How well do first-principles methods describe C10H8O4 (C2/c)?

Volume. Calculations give 8.49 Å³/atom with r²SCAN+rVV10. Measurements give 9.23 Å³/atom (150 K, diffraction).